DFT results

1. MoTe6O6F30 (P-1): r2SCAN+rVV10 magnetic moment per atom 0.00 μB per atom
2. W$_3$TeO$_{12}$ (P1): DFT (r2SCAN) formation energy per atom -1.95 eV per atom
3. MgSi$_4$C$_4$O (01$\bar{1}$4) surface (P3m1): r2SCAN+rVV10 (remark: may be polar) surface energy γ 3.51 J m⁻²
4. hcp gadolinium metal: DFT (r2SCAN) atomic volume 34.0 Å³/atom; vs experimental value: volume = 33.10 Å³/atom (diffraction)